DFT results

CuLa3 (Pnma) by PET-MAD-S 1.6 (machine-learned potential) → volume 30.2 Å³ per atom
TaLa3S7 (Cmcm), (001) plane strained biaxially by +3%, remaining dimensions unchanged by M06-2X → calculated smallest direct gap 4.434 eV
CoNi4Si10 (C2/m), -2% uniaxial strain along [001] by r2SCAN → density of states within about 0.4 eV of the Fermi level 0.196 states/eV per atom, energy relative to the unstrained cell 5.159 meV/atom, uniaxial stress, positive in tension -6.368 GPa
PbTlGeO3F (P-6m2) by QSGW → calculated smallest direct gap 5.392 eV
Al2Co7 (P-3m1), FM spin arrangement by PBEsol → lattice constant a 3.947 Å, lattice constant c 7.283 Å, density 7.884 g/cm³, mean distance to the nearest neighbour 2.407 Å
AlTeS (P21/c), on the lattice of InTeS by r2SCAN → reflectance at 589 nm 35.00 %, refractive index at 589 nm 1.697, extinction coefficient at 589 nm 1.780, refractive index at 193 nm 1.972, extinction coefficient at 193 nm 1.901
Al6CuRu2 (C2/m), C2/m ordering by OFR2 → density of states within about 0.4 eV of the Fermi level 0.470 states/eV per atom
Pb4Ga4GeS12 (P-421c), +1.2% biaxial strain in the (001) plane by HSE06 → volume 25.0 Å³ per atom; vs experiment: unstrained Pb4Ga4GeS12 (P-421c): volume 23.43 Å³/atom (293 K, diffraction)
CuPtCo2 (Pmmm) by PET-OMat-S (machine-learned potential) → bulk modulus 184 GPa
V8Ge (I4/mmm) by r2SCAN → formation energy -0.12 eV per atom
Ag3BiSe4 (I-42m) by PET-OMat-S (machine-learned potential) → bulk modulus 44 GPa
A15 AuV3 by LAK → calculated band gap 0.00 eV; vs experiment: band gap 0 eV (A15, a metal, no gap)